Calculated properties

Within B3PW91, LiHfIrGe (F-43m) is found to have a theoretical minimum direct band gap of 2.598 eV.
Within AM05, Ga3SiCN3 (Pm) is found to have a theoretical minimum direct band gap of 2.629 eV.
Within LDA, Rb3Ag2I5 (Immm) is found to have a theoretical minimum direct band gap of 2.146 eV.
ZnAlSbS (R3m) was studied in HSE, where its theoretical minimum direct band gap equals 0.648 eV.
BeHgMg2S4 (R3m) was studied in GW (G0W0 from r²SCAN), where its theoretical minimum direct band gap equals 2.527 eV.
MgCd2ZnO4 (R3m) (under +1.8% shear between [0001] and [11-20]) was studied in HSE, where its theoretical minimum direct band gap equals 1.544 eV, its E(ε) − E(0) equals 0.289 meV atom⁻¹ and its shear stress component equals 0.366 GPa.
Experiment gives unstrained SrTiO3 (perovskite, I4/mcm) a band gap of 3.26 eV (single crystal, 3 K, optical absorption). antiferrodistortive strontium titanate (under +3.6% shear between [110] and [001]) was studied in GGA-PBEsol, where its theoretical minimum direct band gap equals 1.921 eV.
Within HSE06+D3(BJ), ZrSn2S5Se (P3m1) (-1.6% biaxial strain in the (0001) plane) is found to have a theoretical minimum direct band gap of 1.670 eV, an E(ε) − E(0) of 6.223 meV atom⁻¹ and a half-trace of the in-plane stress tensor (compression negative) of -2.913 GPa.
MgAg2TiS4 (I-42m) was studied in GGA-PBEsol, where its theoretical minimum direct band gap equals 1.307 eV.
Experiment gives ZnGeN2 (Pna21) a band gap of 3.2 eV. Within PBE0, chalcopyrite zinc germanium nitride is found to have a theoretical minimum direct band gap of 3.674 eV.
Within HSE, Al2SiS (I-42d) is found to have a theoretical minimum direct band gap of 2.171 eV.
Measurements on CaIn2O4 (orthorhombic, Pnma) find a band gap of 3.88 eV (powder, diffuse reflectance). Within M05, calcium indate (CaIn2O4) (P21/m) is found to have a theoretical minimum direct band gap of 4.588 eV.
Within sX-LDA, Hg2Zn4S3Se3 (P3m1) is found to have a theoretical minimum direct band gap of 1.303 eV.
Hf3GeO8 (Pmmm) was studied in WC, where its theoretical minimum direct band gap equals 1.585 eV.
Within CAM-B3LYP, Cd8SSe7 (P3m1) is found to have a theoretical minimum direct band gap of 3.980 eV.
ordered Sc0.75Al0.25N (Pm-3m) (at 5 gigapascals) was studied in QSGW, where its theoretical minimum direct band gap equals 1.474 eV.